DFT results

Crystal	Space group	Case	Functional	Remark	Result	experiment
Sr₂CuNiO₃Se	P4/nmm	-	LDA	-	net magnetic moment μ 0.1 Bohr magnetons per atom	-
C₈H₈OS₂	P1̄	+1.5% biaxial strain in the (001) plane	rVV10	-	theoretical band gap E_g 1.9 eV	-
C₂₀H₈S₂	P2₁/c	at 4 GPa	r2SCAN+D3(BJ)	-	theoretical band gap E_g 2.0 eV	-
bcc Ge	-	-	HSE06	-	near-Fermi-level density of states (DOS, window half-width ≈ 0.2 eV) 0.431 states/eV per atom; average Fermi velocity 18.20 10⁵ m/s	-
Bi₂SiN₂O₂	P3̄m1	-	vdW-DF-C09	-	cell volume per atom 17 Å3/atom	-
K2CaTiSe4	P1	-	r2SCAN	doubtful	average electron effective mass 2.32 m₀	-
rubidium lutetium sulfide RbLuS₂	P6₃/mmc	-	r2SCANh	-	theoretical band gap E_g 3.3 eV	RbLuS2 (R-3m): band gap = 4.0 eV (doped, band edge in photoluminescence excitation)
Ba₂SrIn₃Ge₃H₃	R3	-	MS1	-	cell volume per atom 23 Å3/atom	-
GdPtPO	P4/nmm	-	SevenNet-0 (machine-learned potential)	doubtful: it relaxed to a cell whose proportions differ from the given one's by over 8%	lowest Γ-point phonon frequency excluding acoustic modes (imaginary reported as negative) 25.89 cm⁻¹	-
intermetallic Mo₂CuCo₅	Amm2	-	r2SCAN	doubtful: a missing or small moment may come from starting with too little spin, or none	ΔE_f 0.2 eV atom⁻¹	-
intermetallic Mo₂RhPt	Cmmm	-	SCAN+rVV10	-	near-Fermi-level density of states (DOS, window half-width ≈ 0.2 eV) 0.601 states/eV per atom; average Fermi velocity 5.282 10⁵ m/s	-
scandium platinum arsenide ScPt₅As	P4/mmm	-	HSE06	-	stiffness matrix element C33 325.9 GPa; stiffness matrix element C44 79.82 GPa; ν_H 0.323; polycrystalline longitudinal sound velocity 4.498 km/s; transverse elastic wave velocity in the polycrystal 2.298 km/s; Debye characteristic temperature from elastic data 303.8 K	-
ordered Nb₀.₇₅Ta₀.₂₅Mo	P4/mmm	-	PBEsol	-	lowest Γ-point phonon frequency excluding acoustic modes (imaginary reported as negative) 60.61 cm⁻¹	-
silver aluminum sulfide AgAlS₂	P3m1	+1% uniaxial strain along [11-20], other dimensions held	HSE06	-	theoretical band gap E_g 2.8 eV	unstrained AgAlS2 (I-42d): band gap = 3.13 eV (single crystal, room-temperature gap)
FeNiCl6	P-31m	-	r2SCAN+rVV10	-	D_calc 3.054 g cm⁻³; mean distance to the closest neighbouring atom 2.314 Å; lattice parameter along the a axis 5.971 Å; lattice constant c 5.763 Å; average distance from the Fe site to its 6 nearest neighbors 2.358 Å	-
intermetallic Cu₇Ag	Fm3̄m	-	BEEF-vdW	-	lowest Γ-point phonon frequency excluding acoustic modes (imaginary reported as negative) 81.25 cm⁻¹	-